ScPtAu8(121) slab [P4/m, no. 83] by RPBE (remark: on (121)) → DFT-RPBE O2 dissociation barrier starting from the gas-phase molecule 0.00 eV
RbCuSiS3 [C2/c], P on S's site by the study of a defect (r2SCAN+rVV10, against HSE06's band edges) → defect formation enthalpy at mid-gap EF under the growth conditions most favourable to the defect 1.09 eV
MgAl2GeAs4(103) slab [I-42m, no. 121] by DFT-r2SCAN → surface energy per unit area 0.81 J/m²
Lu5Si3C [P63/mcm] by DFT-r2SCAN → density ρ 8.94 g/cm3, decomposition energy (negative if stable) 29 meV/atom, cohesive energy Ec 5.53 eV atom⁻¹, density of states at the Fermi energy 0.59 per eV per atom
Mn5O8 [P4332, no. 212] by r2SCAN+U → average volume per atom 11.1 A^3/atom; vs experiment: Mn5O8 (C2/m): volume 10.42 Å³/atom (diffraction)
Sr16AuZr7O32 [P-1] by r2SCAN0 → calculated band gap 3.28 eV
PtSbTe4 [P2/m, no. 10] by r2SCAN+rVV10 → average volume per atom 28.4 A^3/atom
Si39C41 [P-4], ion: Cu, by: interstitial, directions: 1 by r2SCAN (on a learned potential's structures, which DFT didn't relax again where its forces were small, with any size correction from that potential's own relaxations) → lowest energy barrier for long-range migration of interstitial Cu 2.45 eV
YSc2SbO7 [Cmcm, no. 63], Ar_i by the study of a defect (r2SCAN, against HSE06's band edges) → defect formation enthalpy at mid-gap EF under the growth conditions most favourable to the defect 6.98 eV, interstitial formation energy at mid-gap (elemental reference) 6.98 eV
Co5Ta2Si2O14 [P-1, no. 2] by r2SCAN+U+rVV10 → largest atom-resolved magnetic moment 2.60 μB, net magnetization 0.00 T, min(E_non-FM) − EFM -3 meV per magnetic atom
Mg3Be12Sc2N12 [P-31m, no. 162] by DFT-r2SCAN → E_f -1.29 eV atom⁻¹
zinc metaborate (ZnB2O4) [I-4, no. 82] by r2SCAN+U → calculated smallest valence-to-conduction band separation at the same k-point 6.03 eV
SrLa2SnF4 [R-3m] by DFT-r2SCAN → magnetic moment 0.00 μB per atom
CdIn3O5F [I212121], F vacancy by the study of a defect in DD-RSH-CAM (with r2SCAN+rVV10's lattice and size correction) → donor ionisation energy EC − ED calculated with DD-RSH-CAM 0.09 eV, depth of the deepest F vacancy level from the nearest band edge (DD-RSH-CAM) 0.09 eV
Ca2GeO4 [Pnma] by DFT-r2SCAN → bulk elastic modulus 93 GPa
calcium metatantalate (CaTa2O6) [Pnma, no. 62] by DFT-r2SCAN → magnetic moment 0.00 μB per atom